Calculated properties

Ba$_3$Ca$_3$Hg$_4$ (Amm2, #38) by DFT-PBEsol -> N(E) within ~0.4 eV of E$_F$ 0.970 states/eV per atom
demicheleite-(I) (BiSI) (Pnma), neutral I vacancy, 24-atom cell, from the pure elements by PET-OMat-S (machine-learned potential) (remark: doubtful: it relaxed to a cell whose proportions differ from the given one's by over 8%) -> formation enthalpy 1.55 eV
(111)-oriented LiAu$_3$ surface (Pm$\bar{3}$m, #221), 4.6 Å film by MS2 (remark: doubtful: it includes the strain energy of another functional's geometry) -> surface energy σ 0.95 J m-2
IrNi2Au (Pmmm), (110) surface, 6.5 Å film by DFT-PBEsol -> N(E) within ~0.2 eV of E$_F$ 1.610 states/eV per atom, degree of spin polarisation around E$_F$ -23.87 %, maximum spin magnetic moment on a single atom 0.706 μ_B
AuAg$_2$ (P$\bar{3}$m1, #164) by revPBE -> N(E) within ~0.2 eV of E$_F$ 0.276 states/eV per atom, average band velocity magnitude at E$_F$ 13.06 10⁵ m/s
Zr$_2$MoRh$_3$ (R$\bar{3}$m, #166), neutral rhodium vacancy defect, 24-atom cell by DFT (LDA) -> N(E) within ~0.4 eV of E$_F$ 1.004 states/eV per atom
(100)-oriented LaRhSi$_3$ surface (I4mm, #107), 8.5 Å film by DFT-r2SCAN (remark: doubtful: the k-mesh, or the interpolation on it, may be too coarse) -> N(E) within ~0.2 eV of E$_F$ 0.417 states/eV per atom
(0001)-oriented α-quartz silicon dioxide surface (P3$_1$21, #152), 12.7 Å film by HSE06@PBE -> E$_{vac}$ − E$_{VBM}$ 9.74 eV [experimental value: SiO2 (amorphous): ionisation energy 9.4 eV]
PbSnI$_6$ (R3, #146), isolated sheet, 1 layer by rev-vdW-DF2 -> electron affinity 5.61 eV
Zn$_2$SnSiO$_6$ (R3, #146), substitutional aluminum on the zinc site (6-fold site), 1 in 8 by SevenNet-0 (machine-learned potential) -> substitution energy E$_{sub}$ -2.80 eV
Mo (Im-3m) by WC -> N(E) within ~0.4 eV of E$_F$ 0.653 states/eV per atom, Drude plasma energy ħω_p averaged over directions 8.530 eV, ρ × λ (directional average) 6.105 10⁻¹⁶ Ω m² [experimental value: plasma energy 5.78 eV (from infrared Drude fit, optical); Mo (Im-3m): product of resistivity and mean free path 6.2 10⁻¹⁶ Ω m² (film, 295 K, by Fuchs' model, Fuchs-Sondheimer fit of resistivity against thickness)]
Ga5P2As2Sb (Imm2) by DFT-PBEsol -> theoretical E$_{gap}$ 0.43 eV
lithium gallium sulfide (I$\bar{4}$2d, #122), substitutional arsenic on the sulfur site, 1 in 16 by DFT-PBE -> net spin magnetization integrated over the cell 1 μ_B, maximum spin magnetic moment on a single atom 0.290 μ_B
(0001)-oriented β-tin(IV) nitride surface (P6$_3$/m, #176), 8.6 Å film by PBEsol+D3(BJ) (remark: doubtful: the cell's symmetry or starting geometry may have kept it from a lower structure) -> electron affinity 5.75 eV
(100)-oriented In$_2$TeS surface (Pmn2$_1$, #31), 4.2 Å film by DFT-PBEsol -> surface energy σ 0.15 J m-2
(100)-oriented LaSH surface (P4/nmm, #129), 16.3 Å film by r2SCAN+SOC -> E$_{vac}$ − E$_{VBM}$ 3.87 eV
CuAlPBr (R3m, #160), isolated sheet, 4 layers by rev-vdW-DF2 -> N(E) within ~0.2 eV of E$_F$ 0.459 states/eV per atom
half-Heusler MgCuSb (F$\bar{4}$3m, #216), substitutional cadmium on the copper site, 1 in 8 by DFT-PBEsol -> N(E) within ~0.4 eV of E$_F$ 0.165 states/eV per atom
Mo$_3$C$_2$P (R32, #155) by DFT-PBE -> a-axis lattice constant 5.283 Å, c 8.849 Å
(010)-oriented lanthanum nickel dicarbide surface (Amm2, #38), 4.6 Å film by vdW-DF-cx -> work function Φ 2.96 eV
(100)-oriented GaAl$_4$P$_5$ surface (I$\bar{4}$m2, #119), 5.8 Å film by DFT-HSE06 -> theoretical lowest direct bandgap 1.254 eV
Ti3MoN2 (Imm2), neutral Mo-on-Ti antisite (site 3 of 3), under -3% of biaxial strain in the (001) plane ({001} on the underlying tetragonal axes), 30-atom cell by DFT-PBE -> mean outward relaxation of the nearest neighbours around the defect 0.042 Å, largest displacement of a host atom 0.111 Å
InAlPSb (Pm), Ge substituting for Sb (next to 3 Al and 1 In), 12.5% Ge by DFT (LDA) -> a-axis lattice constant 7.346 Å, lattice parameter b 4.129 Å, c 7.317 Å, doped-site bond distance d$_{avg}$, averaged over the 4 nearest neighbours 2.489 Å, change in cell volume per atom -1.584 %
SnGe (P$\bar{6}$m2, #187) by DFT (LDA) -> V/N 27.2 Å³ per atom